Within MEAM (force field), FeMnNi6 (#123) ((001) biaxial strain, ε = -0.8%) is found to have a V/N of 11 Å3/atom.
Ga7BP8 (Pm) was studied in DFT-r2SCAN, where its V/N equals 19 Å3/atom.
Within DFT-PBEsol, theta-Al2O3 (+2% strain applied along the [001] axis) is found to have a V/N of 9 Å3/atom. Measurements on unstrained Al2O3 (C2/m) find a volume of 9.37 Å³/atom (diffraction).
Within rigid-ion Morse (force field), Ba2ZrSnO6 (P4/mmm) (at 6 GPa) is found to have a V/N of 14 Å3/atom.
Within PET-OMat-S (machine-learned potential), Ba2CuO6W (#87) is found to have a V/N of 14 Å3/atom. Experimentally, Ba2CuO6W (I4/m) has a volume of 13.37 Å³/atom (diffraction).
Mg3Sb (#221) was studied in PET-OMAD-S (machine-learned potential), where its V/N equals 22 Å3/atom.
Within DFT-PBEsol, VSn2 (P6422) (+2.4% uniaxial strain along [0001]) is found to have a V/N of 19 Å3/atom. In the lab, unstrained VSn2 (Fddd) shows a volume of 20.24 Å³/atom (diffraction).
ordered Hf0.25Zr0.75S2 (#38) was studied in SevenNet-l3i5 (machine-learned potential), where its V/N equals 21 Å3/atom.
Within PET-OMat-S (machine-learned potential), F12HfWZr2 (#166) (-1.5% strain applied along the [1-100] axis) is found to have a V/N of 19 Å3/atom.
Cl3CsTl (#225) (+1% strain applied along the [111] axis) was studied in PET-OMAD-S (machine-learned potential), where its V/N equals 34 Å3/atom.
Within DFT-PBEsol, ordered Ta0.5Nb0.5Al3 (#12) is found to have a V/N of 16 Å3/atom.
BInSb2 (#160) was studied in DFT (LDA), where its V/N equals 25 Å3/atom.